Co2Pt5Ni5 (C2/m, No. 12) by GGA-PBEsol => mean density of states in a window of roughly ±0.4 eV centred on EF 1.299 states/eV per atom, spin polarization ratio near the Fermi energy -39.21 %, largest local magnetic moment (spin contribution) 1.897 Bohr magnetons
Sc3VO6 (R3, No. 146) by GGA-PBEsol => E_form -3.27 eV/atom
Ti6In2N (P-3m1, No. 164), at 3 GPa by r²SCAN => relative volume change -2.238 %
Cu2In3Sb2 (C2/m) by GGA-PBEsol (remark: without LO-TO splitting) => ω_max(Γ) 160 cm^-1
cubic perovskite TlCaF3 by r²SCAN (remark: doubtful: two programs disagree under PBEsol) => E_form -3.27 eV/atom
SrCd2Au2Al2 (R-3m, No. 166) by HISS => softest optical mode frequency at q = 0 (negative if unstable) 47.23 cm^-1
TiNi6Pb (P4/mmm, No. 123) by HSE => softest optical mode frequency at q = 0 (negative if unstable) 96.79 cm^-1
YBiO3 (P-3m1) by DD-r2SCANH => calculated lowest direct bandgap 3.816 eV; vs observed: YBiO3 (defective fluorite-type cubic, Fm-3m): smallest direct gap = 3.6 eV (film, spectroscopic ellipsometry and optical transmission)
fergusonite YNbO4 (C2/c, No. 15) by GGA-PBEsol => average nearest-neighbor distance at the 8-coordinate Y site 2.342 Å
HfMnCrO6 (P312, No. 149) by GGA-PBEsol => mean density of states in a window of roughly ±0.2 eV centred on EF 0.482 states/eV per atom, spin polarization ratio near the Fermi energy 100 %, largest local magnetic moment (spin contribution) 2.683 Bohr magnetons
ordered In0.4Ga0.6As0.2Sb0.8 (R3m, No. 160) by PET-OMat-S (machine-learned potential) => atomic volume 31.2 A^3/atom
Ta4Mo (R-3m, No. 166) by HSE => mean density of states in a window of roughly ±0.2 eV centred on EF 0.787 states/eV per atom, shear modulus (VRH average) 77.25 GPa, polycrystalline Young's modulus (Hill) 207.3 GPa, C11 304.5 GPa, C12 180.8 GPa, C13 159.6 GPa
KMgIrCl6 (P312, No. 149) by PET-MAD-S 1.6 (machine-learned potential) => shear modulus (VRH average) 10.98 GPa, polycrystalline Young's modulus (Hill) 28.09 GPa, C11 48.16 GPa, C12 18.58 GPa, C13 12.66 GPa, C33 22.83 GPa
CsBaP (P4/nmm, No. 129) by DFT-LDA => bulk modulus K 18 GPa
Ba2LaTaO6 (P2_1/c, No. 14), +1.2% biaxial strain in the (010) plane by GGA-PBEsol => E_strained − E_unstrained 2.890 meV/atom, average in-plane stress (tensile positive) 2.560 GPa
CoPtCuAl6 (P4mm, No. 99) by DFT-LDA => mean density of states in a window of roughly ±0.2 eV centred on EF 0.480 states/eV per atom
Pb2CdSnS4 (P4mm, No. 99), +0.5% biaxial strain in the (001) plane by WC => atomic volume 24.2 A^3/atom
MoRuIrO6 (P-3m1, No. 164), P-3m1 order with 0% unlike pairs by HSE => largest local magnetic moment (spin contribution) 1.815 Bohr magnetons
BaCo2Si (P6_3/mmc, No. 194), -2.4% biaxial strain in the (0001) plane by PET-OMat-S (machine-learned potential) => atomic volume 19.7 A^3/atom
NbGe7C8 (P3m1, No. 156), on the lattice of NbSi7C8 by r²SCAN => calculated band-gap energy 0.00 eV
Fe6SnGe (P4/mmm) by GAM => total magnetic moment per atom 2.01 μB/atom
Ag7Cu (Cmmm, No. 65) by EAM (force field) => shear modulus (VRH average) 32.87 GPa, polycrystalline Young's modulus (Hill) 89.75 GPa, isotropic Poisson ratio (VRH) 0.365, polycrystalline longitudinal sound velocity 3.885 km s⁻¹, transverse sound velocity vt of the polycrystalline aggregate 1.790 km s⁻¹, elastic Debye temperature θD 235.6 K
In5SnSb2AsTe (P1, No. 1), +2% biaxial strain in the (001) plane by HSE => calculated band-gap energy 0.00 eV
MgNiGe2 (Cmcm, No. 63) by GGA-PBEsol => atomic volume 16.3 A^3/atom